[DFT (PBE)] GeSb2Te4 [R-3m, rhombohedral]: V/N = 30.8 Å3/atom
[DFT (PBEsol)] zinc-blende SiGe: V/N = 21.9 Å3/atom
[DFT (r2SCAN)] CsRbH2 [P4/mmm]: V/N = 30.1 Å3/atom
[SevenNet-l3i5 (machine-learned potential)] W-Mo-Ir-Cu compound W3MoIr2Cu2 [Pm, monoclinic], +1.5% biaxial strain in the (010) plane: V/N = 14.9 Å3/atom
[DFT (PBE)] defect chalcopyrite HgGa2S4 [I-4], +2% uniaxial strain along [001]: V/N = 24.0 Å3/atom [lab value: unstrained HgGa2S4 (I-4): volume 22.21 Å³/atom (diffraction)]
[DFT (PBE)] gallium aluminum antimonide (GaAlSb2) [P3m1, trigonal]: V/N = 30.3 Å3/atom
[SevenNet-0 (machine-learned potential)] hafnium titanium oxide (Hf2TiO6) [P-3m1, trigonal]: V/N = 10.4 Å3/atom
[DFT (PBE)] LiMg [P-6m2], -0.75% biaxial strain in the (10-10) plane: V/N = 21.1 Å3/atom
[DFT (r2SCAN)] Cs3RbLi2In2Br12 [R3m, rhombohedral]: V/N = 32.9 Å3/atom
[GFN1-xTB (tight binding)] tantalum molybdenum sulfide (TaMo3S8) [P-6m2, hexagonal], +4.5% uniaxial strain along [0001] (remark: doubtful: it relaxed to a cell whose proportions differ from the given one's by over 8%): V/N = 18.4 Å3/atom
[DFT-LDA] nickel chromium oxide (NiCrO4) [Cmcm, orthorhombic], +1.6% biaxial strain in the (001) plane: V/N = 10.7 Å3/atom [lab value: unstrained NiCrO4 (Cmcm): volume 11.57 Å³/atom (diffraction)]
[DFT (PBE)] zinc-blende PbTe [F-43m]: V/N = 49.0 Å3/atom [lab value: PbTe (Fm-3m): volume 33.73 Å³/atom (diffraction)]
[GFN1-xTB (tight binding)] WMo3S3Se5 [P3m1, trigonal] (remark: doubtful: it relaxed to a cell whose proportions differ from the given one's by over 8%): V/N = 18.8 Å3/atom
[SevenNet-l3i5 (machine-learned potential)] Ba3GeO5 [I4/mcm, tetragonal]: V/N = 18.1 Å3/atom
[optB88-vdW] chalcopyrite-type LiPN2, -1.5% biaxial strain in the (001) plane: V/N = 9.3 Å3/atom [lab value: unstrained LiPN2 (I-42d): volume 9.31 Å³/atom (diffraction)]
[MACE-MPA-0 (machine-learned potential)] calcium lanthanum tantalum oxide (CaLaTa2O6) [Fm-3m, cubic]: V/N = 13.2 Å3/atom
[PET-OMat-S (machine-learned potential)] CrMoB8 [C2/m], +3% biaxial strain in the (010) plane: V/N = 8.4 Å3/atom
[PET-MAD-S 1.6 (machine-learned potential)] CsKCa2P2 [Pmmm]: V/N = 35.9 Å3/atom
[PET-OMAD-S (machine-learned potential)] magnesium copper arsenide (Mg3Cu3As4) [P-43m, cubic]: V/N = 19.6 Å3/atom
[DFT (PBEsol)] Ga2Al2GeO8 [C2/m, monoclinic]: V/N = 10.6 Å3/atom
[PW91] MgCd3S2Se2 [Cm, monoclinic], -1% biaxial strain in the (001) plane: V/N = 27.0 Å3/atom
[PET-MAD-S 1.6 (machine-learned potential)] alpha-Ga2O3 [R-3c], at 1.5 GPa: V/N = 9.6 Å3/atom [lab value: Ga2O3 (C2/m) at ambient pressure: volume 10.44 Å³/atom (273 K, diffraction)]
[PET-OMat-S (machine-learned potential)] hafnium zirconium carbide (Hf2ZrC3) [Cmcm, orthorhombic]: V/N = 12.7 Å3/atom
[DFT (PBEsol)] Bi4O4TeSe [Cmmm, orthorhombic]: V/N = 19.1 Å3/atom